First-principles data

Q: What does HSE06 hybrid DFT give for Ba$_2$MgS$_2$Br$_2$ (space group I4/mmm) ((100) biaxial strain, ε = +2%)?
A: The calculated electronic band gap is 3.3 eV.

Q: What does r²SCAN+SOC give for CaRhAl (space group P-62m)?
A: The calculated electronic band gap is 0.0 eV.

Task: estimate the HSE06 hybrid DFT result for MoCuAl$_4$ (space group I4/mmm) (lattice fixed to that of TiCuAl$_4$).
Answer: calculated electronic band gap 0.0 eV

Q: What does HSE06+D3(BJ) give for GeSe (space group Cmc2$_1$)?
A: The calculated electronic band gap is 0.0 eV.
Measurements on GeSe (orthorhombic, Pnma) find a band gap of 1.16 eV.

Q: What does HISS+SOC give for ordered La$_2$Cr$_2$Se$_{0.5}$S$_{0.5}$ (space group C2/m) (remark: not the ground state; doubtful)?
A: The calculated electronic band gap is 0.0 eV.

Task: estimate the HSE06 hybrid DFT result for IrNi (space group Pmmn).
Answer: calculated electronic band gap 0.0 eV

Q: What does vdW-DF2 give for Zr2O (space group P-3m1)?
A: The calculated electronic band gap is 0.0 eV.

Q: What does evGW@r²SCAN give for CsK$_2$BiF$_6$ (space group R3) (under 3 GPa pressure)?
A: The calculated electronic band gap is 8.7 eV.

Task: estimate the SOGGA11-X result for TaTe$_2$H (space group R3m).
Answer: calculated electronic band gap 3.3 eV

Q: What does r²SCAN+D3(BJ) give for Mg$_2$ZnN$_2$ (space group I4/mmm) (under 12 GPa pressure)?
A: The calculated electronic band gap is 0.4 eV.

Q: What does HSE06 hybrid DFT give for ZnIn2S2Se2 (space group P1) (at 6 GPa)?
A: The calculated electronic band gap is 2.3 eV.

Q: What does GGA-PBEsol give for ordered BaHf$_{0.5}$Zr$_{0.5}$O$_3$ (space group Fm-3m) ((001) biaxial strain, ε = -1%)?
A: The calculated electronic band gap is 3.3 eV.

Q: What does HSE06 hybrid DFT give for ordered Sc$_3$Si$_{0.5}$Ge$_{0.5}$C (space group Fm-3m) ((001) biaxial strain, ε = +0.8%)?
A: The calculated electronic band gap is 0.0 eV.

Q: What does HSE06+D3 give for Cu2TeI6 (space group R-3)?
A: The calculated electronic band gap is 2.1 eV.

Task: estimate the HSEsol+SOC result for Co$_2$AlGe$_2$ (space group P-3m1) ((0001) biaxial strain, ε = -1%).
Answer: calculated electronic band gap 0.0 eV

Q: What does GGA-PBEsol give for Ru$_5$Ni (space group P-6m2)?
A: The calculated electronic band gap is 0.0 eV.

Task: estimate the r2SCAN meta-GGA result for SnHfO$_4$ (space group Pmmm) (lattice fixed to that of SnGeO$_4$).
Answer: calculated electronic band gap 4.1 eV

Q: What does TM give for LaAu$_2$AgGa$_2$ (space group P-3m1)?
A: The calculated electronic band gap is 0.0 eV.

Task: estimate the GGA-PBEsol result for Ag$_5$AuO$_4$ (space group C2/m).
Answer: calculated electronic band gap 0.0 eV

Q: What does HSE06 hybrid DFT give for NbTiMo$_2$ (space group Imm2)?
A: The calculated electronic band gap is 0.0 eV.

Q: What does HSE06 hybrid DFT give for Zn$_4$GeSe$_5$ (space group I4)?
A: The calculated electronic band gap is 1.4 eV.

Task: estimate the CAM-B3LYP result for SiH (space group R-3m).
Answer: calculated electronic band gap 5.7 eV

Task: estimate the HSE12s result for Ta$_3$Cu$_2$ (space group I4/mmm) (lattice fixed to that of V$_3$Cu$_2$).
Answer: calculated electronic band gap 0.0 eV

Q: What does DD-RSH-CAM give for ZnTiO$_3$ (space group Cmc2$_1$) (+3% [010] uniaxial strain)?
A: The calculated electronic band gap is 5.1 eV.
In the lab, unstrained ZnTiO3 (R-3) shows a band gap of 3.06 eV.

Task: estimate the GGA-PBEsol result for CuZr$_3$N (space group Pmmm).
Answer: calculated electronic band gap 0.0 eV

Q: What does evGW0@r²SCAN give for WSSe (space group P-3m1) ((0001) biaxial strain, ε = -0.8%)?
A: The calculated electronic band gap is 1.4 eV.
Experiment gives WSSe (P3m1) an optical gap of 1.9 eV (film, 1 layer, 0 K, photoluminescence).

Task: estimate the r2SCAN meta-GGA result for ordered Fr$_3$OI$_{0.5}$Br$_{0.5}$ (space group P-6m2).
Answer: calculated electronic band gap 1.7 eV

Q: What does r2SCAN meta-GGA give for fergusonite LuNbO$_4$?
A: The calculated electronic band gap is 4.1 eV.

Q: What does GGA-PBEsol give for NaYS2 (space group R3m)?
A: The calculated electronic band gap is 2.2 eV.
In experiments on NaYS2 (R-3m), the band gap is 4.01 eV (doped, band edge in photoluminescence excitation).

Task: estimate the r2SCAN meta-GGA result for Nb$_5$Ni (space group Cmmm).
Answer: calculated electronic band gap 0.0 eV

Task: estimate the mTASK result for CdSnSe$_2$ (space group C2/m).
Answer: calculated electronic band gap 0.0 eV

Task: estimate the B1WC result for In$_5$GaP$_4$Sb$_2$ (space group C222) (+1% [010] uniaxial strain).
Answer: calculated electronic band gap 0.5 eV